r²SCAN+rVV10 run on Cu2TcO3 (space group C2/m) finished: computed direct gap Eg^dir = 0.39 eV
r²SCAN+U run on Mn3LiO3F (space group Amm2) finished: computed direct gap Eg^dir = 1.47 eV
hybrid DFT (HSE06) run on MnCuF6 (space group I4/mmm) finished: computed direct gap Eg^dir = 3.35 eV
hybrid DFT (HSE06) run on AlCuCl4 (space group I-4) finished: computed direct gap Eg^dir = 4.76 eV [experiment: AlCuCl4 (P-42c): optical gap = 4.3 eV (powder, diffuse reflectance edge)]
r²SCAN+D4 run on NO6Cl (space group C2/c) finished: computed direct gap Eg^dir = 2.38 eV
hybrid DFT (HSE06) run on MoSrBa2O6 (space group C2/m) finished: computed direct gap Eg^dir = 3.66 eV
hybrid DFT (HSE06) run on Rb2SrMgBi2 (space group Pmc21) finished: computed direct gap Eg^dir = 0.54 eV
hybrid DFT (HSE06) run on AgTe2Br (space group C2) finished: computed direct gap Eg^dir = 1.66 eV
hybrid DFT (HSE06) run on Fe2CsF6 (space group Imma) finished: computed direct gap Eg^dir = 1.46 eV, density = 4.04 g/cm^3
r²SCAN+rVV10 run on NO2Br (space group Cmc21) finished: computed direct gap Eg^dir = 2.73 eV
DFT (r2SCAN) run on RbLaTiO4 (space group P4/nmm) finished: computed direct gap Eg^dir = 2.55 eV
hybrid DFT (HSE06) run on SbSeI (space group Pnma) finished: computed direct gap Eg^dir = 1.36 eV